Calculated properties

HSE06 hybrid DFT gives In4Sn3O12 (space group P-1, no. 2) an average volume per atom of 12.1 Å^3/atom.

r2SCAN meta-GGA gives MnCo7 (space group Fm-3m, no. 225) an average volume per atom of 11.2 Å^3/atom.

r2SCAN meta-GGA gives Zr5Bi (space group C2/m) an average volume per atom of 23.4 Å^3/atom.

HSE06 hybrid DFT predicts that Mg2CdZnS4 (space group Pmn21) has an average volume per atom of 22.6 Å^3/atom.

r²SCAN+rVV10 predicts that V3MoO6 (space group R32, no. 155) has an average volume per atom of 10.2 Å^3/atom.

r2SCAN meta-GGA gives V3BO6 (space group Pnma) an average volume per atom of 9.5 Å^3/atom.

HSE06 hybrid DFT gives ordered Ge0.125Si0.875 (space group R3m, no. 160) an average volume per atom of 20.4 Å^3/atom.

r2SCAN meta-GGA predicts that potassium aluminate (KAlO2) (space group Fd-3m, no. 227) has an average volume per atom of 15.9 Å^3/atom. Measurements on KAlO2 (Pbca) find a volume of 14.35 Å³/atom (diffraction).